We ran DFT-PBEsol on HfVO₄ in Pc (no spin) (remark: doubtful) and found that its density of electronic states g(E) within roughly 0.4 eV on either side of the Fermi level is 0.571 states/eV per atom. We ran SevenNet-0 (machine-learned potential) on Sc₂SnO₅ in Cmcm and found that its modulus of rigidity (Hill average) is 55.94 GPa, its Hill Young's modulus EH is 149.0 GPa, its νH is 0.332, its polycrystalline P-wave velocity is 7.152 km s⁻¹, its transverse wave speed cT in a polycrystalline solid is 3.587 km s⁻¹ and its Debye temperature from elastic wave velocities is 499.6 K. When Ru2PS2Br in P21 (+2.25% biaxial strain in the (001) plane) is calculated with DFT (LDA), the volume per atom is 16.0 A^3/atom. When HfSSe in P3m1 (-1.5% uniaxial strain along [1-100]) is calculated with PBE+D3(BJ) (remark: without LO-TO splitting), the highest phonon wavenumber at q = 0 (without LO–TO splitting) is 308 1/cm. When Ir₃Si in Pm-3m (on the lattice of Ni3Si) is calculated with PET-OMat-S (machine-learned potential) (remark: without LO-TO splitting), the highest phonon wavenumber at q = 0 (without LO–TO splitting) is 417 1/cm. We ran DFT-PBE on PdAu₇ in Cmmm (-3% uniaxial strain along [100], other dimensions held) and found that its density of electronic states g(E) within roughly 0.2 eV on either side of the Fermi level is 0.315 states/eV per atom. We ran GW (G0W0 from PBEsol) on ordered SnS₁.₅Se₀.₅ in P3m1 and found that its theoretical minimum direct energy gap is 1.617 eV. When ordered Sn₀.₅Ge₀.₅Te in Cm is calculated with DFT-PBEsol, the minimum first-shell distance around Sn is 3.047 Å and the maximum first-shell Sn–neighbour separation r_max is 3.223 Å. We ran DFT-PBEsol on NbP (niobium monophosphide) in Pnma (on the lattice of WP) and found that its mean nearest-neighbour distance is 2.426 Å and its average of the 6 shortest interatomic distances from the Nb site is 2.490 Å. We ran MACE-MPA-0 (machine-learned potential) on PbTi₂HfO₆ in P4/mmm and found that its volume per atom is 11.9 A^3/atom. We ran PBE+D3(BJ) on MoReS₂Se₂ in P-6m2 and found that its a-axis length is 3.258 Å, its c-axis lattice parameter is 12.17 Å, its crystal density is 7.487 g/cm^3 and its mean nearest-neighbour distance is 2.457 Å. We ran GLLB-SC on GaAl2N3 in Cm (-2.4% uniaxial strain along [100]) and found that its theoretical VBM–CBM gap is 4.98 eV. Experimentally, GaAl2N3 (alloy, P63mc) has a band gap of 4.87 eV (film, optical transmittance and reflectance).